First-principles data

Calculations on Cs3TaTe4 (P-421c) with hybrid DFT (HSE06) yield a computed Eg of 2.3 eV.

Calculations on cubic double perovskite strontium aluminum niobate with an optimally tuned hybrid with spin-orbit coupling yield a computed Eg of 5.2 eV.

Calculations on orthorhombic SiH2BrF (Cmc2_1) with hybrid DFT (HSE06) yield a computed Eg of 6.0 eV.

With DFT (r2SCAN), we obtain for monoclinic Mn2Fe4AlS8 (C2) a computed Eg of 0.0 eV.

Calculations on orthorhombic Ba2Ge (Pnma) with hybrid DFT (HSE06) yield a computed Eg of 0.3 eV.

Calculations on tetragonal Lu3O4I (P4/mmm) with hybrid DFT (HSE06) yield a computed Eg of 2.7 eV.

Calculations on trigonal Pb2AlCl7 (P31m) with hybrid DFT (HSE06) yield a computed Eg of 4.4 eV.

With DFT (r2SCAN), we obtain for tetragonal TiTa4 (I4/m) a computed Eg of 0.0 eV.

Calculations on KCuO2 (Cmcm) with hybrid DFT (HSE06) yield a computed Eg of 3.0 eV.

With hybrid DFT (HSE06), we obtain for monoclinic Pd5Cl14 (C2) a computed Eg of 1.6 eV.

With DFT (r2SCAN), we obtain for rhombohedral LaAlH6 (R-3m) a computed Eg of 0.9 eV.

Calculations on K4CuO2Br2 (Ibam) with DFT (r2SCAN) yield a computed Eg of 1.1 eV.

Calculations on Bi2TcO5 (C2/c) with hybrid DFT (HSE06) yield a computed Eg of 2.2 eV.

With r2SCAN+D4, we obtain for monoclinic SiPH6I (Cm) a computed Eg of 4.7 eV.

Calculations on tetragonal Sc(SO4)Br (P4/nmm) with r2SCAN+rVV10 yield a computed Eg of 4.2 eV.

Calculations on monoclinic Ba2GeAs2 (P2_1/c) with hybrid DFT (HSE06) yield a computed Eg of 0.9 eV.

Calculations on rhombohedral Ag3CuF6 (R-3) with r2SCAN+rVV10 yield a computed Eg of 0.6 eV.

Calculations on tetragonal TiSi5O12 (I-4) with DFT (r2SCAN) yield a computed Eg of 5.0 eV.

With hybrid DFT (HSE06), we obtain for triclinic iodine(III) chloride (P-1) a computed Eg of 2.6 eV.

With DFT (r2SCAN), we obtain for rhombohedral Sr3Fe2O8 (R-3m) a computed Eg of 0.5 eV.

With DFT-PBE, we obtain for elpasolite Rb2KFeF6 a computed Eg of 1.7 eV.

Calculations on rhombohedral CsAu3Tl2P2 (R-3m) with hybrid DFT (HSE06) yield a computed Eg of 1.1 eV.

Calculations on tetragonal KV2F7 (I4/mmm) with r2SCAN+U yield a computed Eg of 1.5 eV.

With DD-RSH-CAM with spin-orbit coupling, we obtain for RbGeCl3 (R3c) a computed Eg of 3.5 eV. When RbGeCl3 (P21/m) is measured, the optical gap is 3.9 eV (powder, UV-visible absorption edge).